Calculations on Tm2CdS4 (Fd-3m) with revTPSS (remark: 4f levels left out) yield a calculated band gap of 1.2 eV. Measurements on it find an optical gap of 2.4 eV (spinel, approximate, optical absorption).
Calculations on trirutile zinc antimonate with HSE06 hybrid DFT yield a calculated band gap of 2.9 eV. Measurements on ZnSb2O6 (P42/mnm) find a band gap of 3.35 eV (powder, UV-vis diffuse reflectance).